Formula, Space group, Case, Method, Remark, Result, observed
NiZnAl4, I41/amd, "(110) surface, 4.1 Å film", r²SCAN, -, average DOS within approximately ±0.2 eV of the Fermi level 0.513 states/eV per atom, -
V3MoN4, P-6m2, -, r²SCAN, -, average DOS within approximately ±0.4 eV of the Fermi level 0.333 states/eV per atom; mixing energy relative to MoN and VN in the P-6m2 structure -28.39 meV atom⁻¹, -
Sn5Nb, Pmma, "substitutional vanadium impurity at the niobium site, substitution level 1/4", r²SCAN, -, average DOS within approximately ±0.4 eV of the Fermi level 0.470 states/eV per atom, -
Ga3In3Sc2N8, P3m1, "neutral vacant indium site (site 3 of 3), 48-atom supercell", RS-DDH, -, calculated largest energy gap near the Fermi level 0.827 eV; calculated highest occupied to lowest unoccupied eigenvalue gap 0.827 eV; total magnetic moment per cell 3 Bohr magnetons; maximum site-projected spin moment 0.741 Bohr magnetons, -
ZnCd4MgTe6, P3m1, "substitutional antimony impurity at the tellurium site (site 5 of 6), 16.7% Sb-doped", r²SCAN, doubtful, total magnetic moment per cell 0.306 Bohr magnetons; maximum site-projected spin moment 0.148 Bohr magnetons, -
SnHgRbCs, Amm2, "neutral vacant tin site (6-fold site), 32-site supercell, all Δμ = 0 relative to the elemental phases", r²SCAN, doubtful, E_form 1.50 eV, -
Al3Ga3InAs7, R3m, "neutral antisite indium on the gallium sublattice (site 1 of 3), 42-atom supercell", GGA-PBEsol, doubtful: it relaxed to a cell whose proportions differ from the given one's by over 8%, calculated largest energy gap near the Fermi level 0.295 eV; calculated highest occupied to lowest unoccupied eigenvalue gap 0.295 eV, -
monoclinic TaBiBa2O6, -, "substitutional arsenic impurity at the bismuth site, substitution level 1/4", r²SCAN, -, a-axis lattice constant 10.57 angstrom; lattice parameter b 6.055 angstrom; c-axis length 6.097 angstrom; ⟨d⟩ from the doped site to its 6 NNs 2.347 angstrom; change in average atomic volume 0.314 %, -
SnRhIrHf, I-4m2, -, r²SCAN, doubtful, average DOS within approximately ±0.4 eV of the Fermi level 0.367 states/eV per atom, -
Y3La5Sb8, R-3m, "neutral antisite lanthanum on the yttrium sublattice, 32-site supercell, all Δμ = 0 relative to the elemental phases", r²SCAN, -, E_form -0.21 eV, -
V7Ge, I4/mmm, -, HSE, -, calculated band-gap energy 0.00 eV, -
TlVF2, R-3m, "(11-20)-oriented surface, slab thickness = 9.8 Å", HSEsol, doubtful: this k-mesh is coarse for a metal, work function φ 2.60 eV, -
PtNi2CuAl4, Pmmm, "Fe substituting for Ni (site 2 of 2), 1 in 8", HSE, -, average DOS within approximately ±0.4 eV of the Fermi level 0.257 states/eV per atom; degree of spin polarisation around EF -2.40 %; total magnetic moment per cell 1.721 Bohr magnetons; maximum site-projected spin moment 2.064 Bohr magnetons, -
Zn8BeTe9, Cm, near configuration, GGA-PBEsol, -, E(pair) − E(isolated defects) -0.004 eV, -
Cs2BiF6, P-3m1, "(10-10) surface, 11.2 Å film", HSE, -, calculated band-gap energy 0.00 eV, -
chalcopyrite AlAgSe2, I-42d, "substitutional tantalum impurity at the silver site, substitution level 1/10", HSE, -, calculated largest energy gap near the Fermi level 1.583 eV; calculated highest occupied to lowest unoccupied eigenvalue gap 0.155 eV; total magnetic moment per cell 4 Bohr magnetons; maximum site-projected spin moment 2.005 Bohr magnetons, "undoped AlAgSe2 (I-42d): band gap = 2.7 eV (powder, diffuse reflectance)"
SnGa2In, P4/nmm, -, DFT-LDA, doubtful, average DOS within approximately ±0.4 eV of the Fermi level 0.504 states/eV per atom, -
Fe2NiTe2, -, sheet, DFT-LDA, -, average DOS within approximately ±0.4 eV of the Fermi level 0.874 states/eV per atom; degree of spin polarisation around EF -27.19 %; maximum site-projected spin moment 2.267 Bohr magnetons, -
Ge5Si4C, Cm, "neutral vacant silicon site (site 3 of 4), 30-site supercell, all Δμ = 0 relative to the elemental phases", HSE, doubtful: it includes the strain energy of another functional's geometry, E_form 1.31 eV, -
Ti2Hf3S5Se5, Cm, "two-dimensional (2D) nanosheet, 2-layer stack", r²SCAN+D3(BJ), -, E_vac − E_CBM 5.54 eV, -
Al2Cu, -, "(010) film, about 8 Å thick ({110} on the underlying cubic axes), with Ni for the outermost Cu", GGA-PBEsol, -, average DOS within approximately ±0.2 eV of the Fermi level 0.365 states/eV per atom, -
Sn8FeIr9, C2/m, near configuration, r²SCAN, -, average DOS within approximately ±0.4 eV of the Fermi level 0.436 states/eV per atom; degree of spin polarisation around EF -8.66 %; total magnetic moment per cell 7.984 Bohr magnetons; maximum site-projected spin moment 3.473 Bohr magnetons; E(pair) − E(isolated defects) -0.095 eV, -
Rh2TiSi, I4/mmm, -, r²SCAN, -, a-axis lattice constant 3.933 angstrom; c-axis length 7.029 angstrom; mass density 8.606 g/cc; avg. NN distance rNN 2.637 angstrom; shortest nearest-neighbor distance 2.637 angstrom, -
BiScSb2Se6, Cm, -, HSE06+D3, -, average volume per atom 27.3 A^3/atom, -